Computed values

[r²SCAN] tetragonal zirconia: phonon thermal conductivity κph in the direction where it is highest, from the Boltzmann equation with r2SCAN at 300 K = 6.08 W/m-K
[r²SCAN] Na5GaGe2(010) slab in P21/m: surface energy per unit area = 0.33 J/m²
[Boltzmann equation in r²SCAN, with Cd's mass set to 200.6] Mg2CdZnS4 in I-42m, temperature: 300, mass of: Cd, mass: 200.6: share of κ_lat due to interband phonon tunnelling at 300 K (r2SCAN, Boltzmann equation, mass substitution on one element) = 1.00 %, Γ_4ph/Γ_total of heat-carrying phonons at 300 K (r2SCAN, BTE, mass of one element changed) = 12.0 %, mean free path Λ50 at which the normalized cumulative κ_lat reaches 0.5 (r²SCAN BTE, one element's mass modified, T = 300 K) = 246.2 nm, κL along a at 300 K (BTE, r2SCAN, one element's mass modified) = 9.91 W/m-K, κl,b (300 K, BTE, r2SCAN, mass substitution on one element) = 9.91 W/m-K, κph ∥ c (300 K, phonon BTE, DFT-r2SCAN, modified mass for one element) = 7.76 W/m-K
[r²SCAN+rVV10, for the best-conducting or the mean polarisation] Sc2RhIn in P4/mmm (remark: above a zero of ε1 at 0.96 eV that is too damped to count): lowest plasmon excitation energy (polarization-averaged or polarized along the best-conducting direction) = 12.54 eV
[r²SCAN] Ti2GeH(112) slab in I4/mcm: E_vac − EF = 4.03 eV
[r²SCAN+rVV10] Cu2In2Te3S in C2: ρ_calc = 5.86 g/cc, energy above the convex hull of competing phases = 20 meV atom⁻¹, cohesion energy = 3.41 eV atom⁻¹
[r²SCAN] Zr6PdBi2 in P-62m: ρ_calc = 8.69 g/cc, energy above the convex hull of competing phases = -30 meV atom⁻¹, cohesion energy = 5.23 eV atom⁻¹, DOS at the Fermi level = 0.65 per eV per atom
[DD-RSH-CAM] BeP2N4 in Fd-3m: calculated electronic band gap = 5.75 eV
[G₀W₀@r²SCAN, before the exciton] BaZrTe3 in Pnma: calculated Eg (G0W0, no excitonic correction) = 0.17 eV
[r²SCAN] Fe3Pd8 in C2/m: maximum local magnetic moment = 3.53 μB, μ0M = 0.90 T, magnitude of the spin polarization at the Fermi level = 50 %, energetic preference for ferromagnetism over the lowest-lying alternative ordering = 39 meV per magnetic atom
[r²SCAN+rVV10] strontium metatantalate in C2/c: G-modulus = 59 GPa, modulus of elasticity = 151 GPa
[HSE06] SrLaCuS3 in Pnma: calculated Eg^dir = 2.03 eV, ρ_calc = 4.77 g/cc, energy above the convex hull of competing phases = -19 meV atom⁻¹; vs experiment: SrLaCuS3 (alloy, Pnma): band gap = 1.86 eV (diffuse reflectance)